Calculated properties

Q: What does DFT (PBEsol) give for the (010) Bi2 Se2 Te1 surface [Immm] (t_film = 8.7 Å)?
A: The calculated Eg is 0.3 eV.
As measured, bulk Bi2 Se2 Te1 (alloy, R-3m) has a band gap of 0.25 eV (ARPES at 10-80 K).